Simulation summary

LiMgN (F-43m), neutral N vacancy, 48-atom cell
functional: DFT-PBEsol
remark: doubtful: the moment doesn't fit the electron count, so bands are partly filled on this k-mesh
calculated widest DOS gap near the Fermi level EF: 1.641 eV
calculated energy gap between occupied and unoccupied states: 0.000 eV
measured: undoped LiMgN (alloy, Fm-3m): band gap = 3.2 eV (photoacoustic spectroscopy)

SrP₂ (P2₁/c), arsenic substitutional on phosphorus (AsP) (site 2 of 3), site fraction 1/24
functional: DFT-HSE06
calculated widest DOS gap near the Fermi level EF: 1.418 eV
calculated energy gap between occupied and unoccupied states: 1.418 eV
measured: undoped SrP2 (P21/c): band gap = 1.3 eV (UV-vis spectroscopy)

ordered Mg₀.₂₅Cd₀.₅Hg₀.₂₅S (Pm), silver substitutional on magnesium (AgMg), site fraction 1/4
functional: r²SCAN+rVV10
calculated widest DOS gap near the Fermi level EF: 1.288 eV
calculated energy gap between occupied and unoccupied states: 0.000 eV

GeSb₂Te₄ (R3m), ruthenium substitutional on antimony (RuSb) (site 2 of 2), site fraction 1/8
functional: DFT-HSE06
calculated widest DOS gap near the Fermi level EF: 0.326 eV
calculated energy gap between occupied and unoccupied states: 0.000 eV

LiCN4H2O, Si substituting for C in a sheet, 1 in 4
functional: HISS
calculated widest DOS gap near the Fermi level EF: 4.773 eV
calculated energy gap between occupied and unoccupied states: 4.773 eV

RbCdZrF₇ (Cmcm), cesium substitutional on rubidium (CsRb), site fraction 1/4
functional: HISS
calculated widest DOS gap near the Fermi level EF: 8.620 eV
calculated energy gap between occupied and unoccupied states: 8.620 eV

HfPt2S3Se3 (P3m1), Br substituting for S (site 1 of 3), 1 in 12
functional: DD-r²SCANH
remark: doubtful: the moment doesn't fit the electron count, so bands are partly filled on this k-mesh
calculated widest DOS gap near the Fermi level EF: 0.397 eV
calculated energy gap between occupied and unoccupied states: 0.000 eV
net magnetic moment of the simulation cell (spin only): 0.504 μB
maximum atom-resolved spin moment: 0.066 μB

Y₃MnAlS₇ (P6₃), phosphorus substitutional on sulfur (PS) (site 3 of 3), site fraction 1/14
functional: DFT-r2SCAN
remark: not the ground state
calculated widest DOS gap near the Fermi level EF: 0.348 eV
calculated energy gap between occupied and unoccupied states: 0.348 eV

InGaBAs₃ (P1), neutral indium antisite on the gallium site (InGa) (site 1 of 2), 24 atoms per supercell
functional: HISS
calculated widest DOS gap near the Fermi level EF: 0.896 eV
calculated energy gap between occupied and unoccupied states: 0.896 eV

ordered AgTe₀.₅SSe₀.₅ (Cc)
functional: optB88-vdW
calculated widest DOS gap near the Fermi level EF: 1.208 eV
calculated energy gap between occupied and unoccupied states: 1.208 eV

Cs₂SnBrI₃ (Immm), sulfur substitutional on iodine (SI) (6-fold site), site fraction 1/15
functional: r²SCAN+rVV10
calculated widest DOS gap near the Fermi level EF: 0.975 eV
calculated energy gap between occupied and unoccupied states: 0.000 eV

Ag₃HfF₇ (Cm), chlorine substitutional on fluorine (ClF) (site 2 of 5), 7.14% Cl substitution
functional: DD-r²SCANH
calculated widest DOS gap near the Fermi level EF: 5.118 eV
calculated energy gap between occupied and unoccupied states: 5.118 eV